Crystal	Symmetry	System	Functional	Remark	Result	measured
orthorhombic Ga2Al3P2As3	Imm2	(100) surface plane, d_slab = 8.0 Å	PBE+D3(BJ)	-	CBM depth below vacuum 4.12 eV	-
rhombohedral Mg3Zn2O5	R-3m	gallium substituting for magnesium (site 1 of 2), sublattice concentration 1/12	PBE	-	computed largest eigenvalue gap in the neighborhood of the Fermi level 1.742 eV; computed HOMO-LUMO energy gap ΔEHL 0.000 eV	-
rhombohedral InSbTe3	R3m	ultrathin sheet, 1-layer	LDA	doubtful	ionization energy 5.37 eV	-
t-hafnium oxide	-	(100) surface plane, d_slab = 3.6 Å	HSE06@PBE	-	CBM depth below vacuum 1.59 eV	HfO2 (phase not stated): electron affinity 2.5 eV
rhombohedral Co3IrSi4	R3	gallium substituting for silicon (next to 6 Co, 1 Ir and 6 Si), sublattice concentration 1/16	PBE	-	ΔE_sub 0.48 eV	-
hexagonal InAlO3	P63/mmc	-	PBEsol	-	V/N 10.9 Å3/atom	-
Ba3Sr	Fm-3m	-	PBE	-	N(E) within ~0.4 eV of EF 1.121 states/eV per atom	-
TiO2(B)	C2/m	-	r2SCAN	-	V/N 12.0 Å3/atom	TiO2 (P42/mnm): volume 10.40 Å³/atom (diffraction)
monoclinic PtPdS4	P2/m	ultrathin sheet, 2 layers thick	LDA	-	energy of cleavage 0.62 J/m2	-
tetragonal HfZrC2	P4/mmm	neutral zirconium vacancy defect, 32 atoms per supercell	PBE	-	N(E) within ~0.4 eV of EF 0.245 states/eV per atom	-
hexagonal titanium nitride	P63/mmc	-	PBEsol	-	N(E) within ~0.4 eV of EF 0.373 states/eV per atom	-
rhombohedral In4AlP3As2	R3m	(11-20) surface plane, d_slab = 8.3 Å	PBEsol	-	E_surf 0.60 J/m2	-